{"compound": "CdBaGeS4", "space_group": "Fdd2, no. 43", "method": "r2SCAN+rVV10 shifted to the HSE06 gap", "photon energy hν at the 1 per micron onset of direct absorption [eV]": 4.00, "calculated excess of the optical onset over the energy gap [eV]": 0.22, "photon energy hν at the 10 per micron onset of direct absorption [eV]": 4.24, "α at 589 nm (direct transitions only) [per μm]": 0.00, "ideal solar cell efficiency η (thickness L = 0.5 μm, direct absorption) [%]": 0.1}
{"compound": "YNH15B3", "space_group": "Cmc21, no. 36", "method": "DFT-HSE06", "calculated minimum direct energy gap [eV]": 6.19, "calculated SOC-corrected band gap [eV]": 5.94}
{"compound": "AcLaTl2S4", "space_group": "P2/m, no. 10", "method": "r2SCAN+rVV10", "average electron effective mass [m₀]": 1.50}
{"compound": "AlIn2Pd4Ca", "space_group": "R-3m, no. 166", "method": "DFT-r2SCAN", "E_form [eV/atom]": -0.7}
{"compound": "Cu8Mg3Ca", "space_group": "R3m, no. 160", "method": "DFT-r2SCAN", "bare intraband plasma frequency ħω_p [eV]": 5.26, "lowest of the three principal unscreened plasma energies [eV]": 4.84, "ħω of the lowest plasmon [eV]": 9.93, "plasmonic quality factor −ε1/ε2 at 633 nm": 1.5, "percentage of solar radiation absorbed by an opaque slab [%]": 22, "daylight transmittance of a 10 nm film [%]": 38}
{"compound": "BaAl2Se4", "space_group": "I422", "method": "r2SCAN+rVV10", "conduction-band density-of-states effective mass [m₀]": 0.69, "CB effective density of states at 300 K [cm⁻³]": 1.4e+19, "energy separation to the next conduction band [eV]": 0.43, "mh [m₀]": 1.5, "mdh* [m₀]": 4.8, "effective density of states for holes at T = 300 K [cm⁻³]": 2.6e+20}
{"compound": "MnC6H2O4N2·2H2O", "space_group": "P-1, no. 2", "method": "DFT-HSE06", "calculated minimum direct energy gap [eV]": 2.32}
{"compound": "Tl2CuVCl6", "space_group": "P-3m1", "method": "r2SCAN+U+rVV10", "spontaneous magnetization [T]": 0.099}
{"compound": "γ-Si3N4", "space_group": "Fd-3m", "method": "DFT-r2SCAN", "average Si Bader charge [e]": 3.19, "average N Bader charge [e]": -2.39}
{"compound": "MgCaP2O7", "space_group": "P-1, no. 2", "method": "DFT-r2SCAN", "conduction-band density-of-states effective mass [m₀]": 0.50, "CB effective density of states at 300 K [cm⁻³]": 9e+18, "energy separation to the next conduction band [eV]": 1.15, "mh [m₀]": 9.6, "mdh* [m₀]": 12, "effective density of states for holes at T = 300 K [cm⁻³]": 1e+21}
{"compound": "C15H11NO3S", "space_group": "P-1, no. 2", "method": "r2SCAN+rVV10 shifted to the HSE06 gap", "refractive index for 589 nm light polarised at an angle of 51° to the a-axis": 1.71, "refractive index n at 25° from [010] (λ = 589 nm)": 1.93, "n(589 nm) at 26° from c": 1.97}
{"compound": "LiFePO4", "space_group": "Pnma", "method": "DFT-HSE06", "maximum absolute site-projected moment within Fe spheres [μ_B]": 3.46, "experimental value": "ordered moment = 4.09 μB (olivine, orthorhombic, for Fe, quoted from earlier work)"}